According to DFT-r2SCAN, PdPtF6 [R-3] (-0.5% uniaxial strain along [0001]) has a volume per atom of 13 A^3/atom. In the lab, unstrained PdPtF6 (R-3) shows a volume of 13.11 Å³/atom (diffraction). At the PET-OMat-S (machine-learned potential) level, YTiHfIr2 intermetallic [I-4m2, #119] shows a volume per atom of 21 A^3/atom. According to OFR2, ScNi4Ag intermetallic [F-43m, #216] has a volume per atom of 13 A^3/atom. According to DFT-PBEsol, Sr3La4O9 [R3] has a volume per atom of 18 A^3/atom. According to PET-OMat-S (machine-learned potential), hexagonal La2O3 [P-3m1] has a volume per atom of 17 A^3/atom. When La2O3 (Ia-3) is measured, the volume is 18.62 Å³/atom (diffraction). According to DFT-PBEsol, VNb5 intermetallic [Cmmm, #65] (at 7.5 GPa) has a volume per atom of 16 A^3/atom. According to DFT-PBEsol, BaCuGa2 intermetallic [R-3m, #166] has a volume per atom of 23 A^3/atom. At the MS-B86bl level, Fe2P-type Pd2Ge (-3% (0001) biaxial strain) shows a volume per atom of 15 A^3/atom. At the PET-OMat-S (machine-learned potential) level, the strontium zinc silicide SrZnSi [P63/mmc, #194] shows a volume per atom of 24 A^3/atom. At the DFT-PBEsol level, Pt5Cu [P-62m] shows a volume per atom of 15 A^3/atom. At the DFT-PBEsol level, Mg2AuAg intermetallic [P4/mmm, #123] shows a volume per atom of 17 A^3/atom. At the r2SCAN+D3(BJ) level, In2SeS [Cm, #8] shows a volume per atom of 25 A^3/atom. According to DFT-PBEsol, Na2CaSnSTe3 [Cm, #8] has a volume per atom of 36 A^3/atom. At the DFT-HSE06 level, VMnAl2 intermetallic [F-43m, #216] shows a volume per atom of 12 A^3/atom. According to N12, AuCd2AlSe4 [I-42m] has a volume per atom of 26 A^3/atom. According to SG4, HgSnSTe [C2/m, #12] has a volume per atom of 25 A^3/atom.